| formula | symmetry | system | theory | remark | result | expt. |
|---|---|---|---|---|---|---|
| alpha-Ga (010) surface | - | film thickness 7.7 Å | CHGNet 0.3.0 (machine-learned potential) | - | surface energy 0.2 J/m2 | Ga (Cmce): mean surface energy 0.767 J/m² (283 to 293 K) |
| BaHfS3 | Pnma | - | PET-OMAD-S (machine-learned potential) | - | volume 24 Å³/atom | - |
| ordered WS0.5Se1.5 | P2/m | 2D slab, 1-layer slab | PBE+D3(BJ) | - | cleavage energy 0.6 J/m2 | - |
| α2-Ti3Al | - | neutral Al-site vacancy, aluminum-rich, 24 atoms/cell | DFT (PBEsol) | - | formation energy 3.9 eV | - |
| gray As | - | 2D slab, 3 monolayers | MACE-MPA-0+D3(BJ) (machine-learned potential) | - | cleavage energy 0.7 J/m2 | - |
| InGaPSb | R3m | (11-20) surface, 6.4 Å film | PBE+D3 | - | electron affinity 4.7 eV | - |
| orthorhombic MoGe2 (100) surface | - | film thickness 9.5 Å | DFT (PBE) | - | work function 4.8 eV | - |
| CdZn4S3Se2 | Cm | - | Stillinger-Weber (force field) | - | volume 22 Å³/atom | - |
| LaSi2NbO8 | I-4m2 | - | DFT (PBEsol) | - | elastic constant C44 54.88 GPa; Poisson's ratio (Hill average) 0.337; longitudinal speed of sound in a polycrystal 7.518 km/s; transverse speed of sound in a polycrystal 3.724 km/s; elastic Debye temperature 546.9 K | - |
| CsGeBr2Cl | Cm | - | PET-OMat-S (machine-learned potential) | - | transverse speed of sound in a polycrystal 1.224 km/s; elastic Debye temperature 121.0 K | - |
| ordered HfS1.5Se0.5 | P3m1 | neutral Se-site vacancy, cell size N_atoms = 24 | SCAN | doubtful: the moment doesn't fit the electron count, so bands are partly filled on this k-mesh | calculated widest gap near the Fermi level 0.459 eV; calculated gap between filled and empty levels 0.000 eV | - |
| In4HfGeSi2O14 | Cm | - | MACE-MPA-0+D3(BJ) (machine-learned potential) | - | transverse speed of sound in a polycrystal 2.835 km/s; elastic Debye temperature 400.1 K | - |
| Sb3GaSeS3Te2 | Cm | - | rev-vdW-DF2 | - | volume 27 Å³/atom | - |
| InGaZnO4 | R3m | neutral Ga vacancy, 28-atom cell | DFT (PBEsol) | - | mean outward shift of the defect site's first shell of neighbours 0.168 Å; largest shift of a host atom 0.430 Å | - |
| SnAu2Ag4In5 | Cm | - | PET-MAD-S 1.6 (machine-learned potential) | doubtful: it relaxed to a cell whose proportions differ from the given one's by over 8% | highest zone-centre vibration of the computed cell 167.8 cm⁻¹ | - |
| CoFe (010) surface | Cmmm | film thickness 6.0 Å | DFT-LDA | - | density of states within about 0.2 eV of the Fermi level 0.988 states/eV per atom; spin polarisation near the Fermi level -58.24 %; largest spin moment on one atom 2.649 μB | - |
| zircon-type ZrSiO4 (100) surface | - | film thickness 9.9 Å | DFT (PBE) | - | ionization energy 7.5 eV | - |
| GeSb2Se2Te2 | R3m | - | rev-vdW-DF2 | - | lattice constant a 4.147 Å; lattice constant c 40.10 Å | - |
| BiSbSeTe2 | R3m | 2D slab, 1-layer slab | PET-OMat-S+D3(BJ) (machine-learned potential) | - | formation energy -0.2 eV/atom | - |
| TaWMo (100) surface | Fmm2 | film thickness 6.4 Å | DFT (PBEsol) | - | surface energy 3.9 J/m2 | - |
| ordered In0.5Ga0.5As0.5P0.5 (11-20) surface | P3m1 | film thickness 4.1 Å | DFT-LDA | doubtful: it includes the strain energy of another functional's geometry | surface energy 0.6 J/m2 | - |
| HfTaSe2Te2 | Pm | 2D slab, 3 monolayers | PBE+D3(BJ) | doubtful | work function 4.7 eV | - |
| ilmenite-type ZnGeO3 | R-3 | neutral Ge vacancy, 40-atom cell, from the pure elements | PET-OMat-S (machine-learned potential) | - | formation energy 9.7 eV | - |
| TiGeO4 | I41md | - | HSE06 hybrid DFT | - | calculated band gap 3.0 eV | - |
| CsTlP2S6 (100) surface | Imm2 | film thickness 7.1 Å | DFT (PBE) | - | electron affinity 3.7 eV | - |
| W2MoCrC4 | Pmm2 | substitutional Re on the W site (site 1 of 2), doped with 25% rhenium | WC | - | density of states within about 0.4 eV of the Fermi level 0.214 states/eV per atom | - |
| ferruccite (NaBF4) | Cmcm | - | r2SCAN meta-GGA | - | lattice constant a 6.730 Å; lattice constant b 6.050 Å; lattice constant c 6.729 Å; density 2.662 g/cm³; mean distance to the nearest neighbour 1.549 Å; shortest distance between two atoms 1.405 Å | a = 6.837, b = 6.262, c = 6.792 Å (diffraction, on the paper's own axes), density 2.47 g/cm³ (293.15 K) |
| CaAlSi | - | (11-20) film, about 10 Å thick (on the ordered crystal's own axes) | DFT (PBE) | - | calculated band gap 0.0 eV | - |
| ordered GeS0.25Te0.75 | Cm | - | PBE+rVV10L | doubtful: it includes the strain energy of another functional's geometry | formation energy -0.1 eV/atom | - |
| rhombohedral Bi (11-20) surface | - | film thickness 11.3 Å | PBE+D3(BJ) | - | calculated band gap 0.0 eV | bulk Bi (R-3m): smallest direct gap 0.01 eV (semimetal, gap at L point, approximate) |
| IrNi3 (11-20) surface | R-3m | film thickness 6.5 Å | DFT (PBE) | - | surface energy 2.3 J/m2 | - |
| Sb2AsS2 | C2/m | - | DFT (PBEsol) | doubtful | density of states within about 0.2 eV of the Fermi level 0.021 states/eV per atom | - |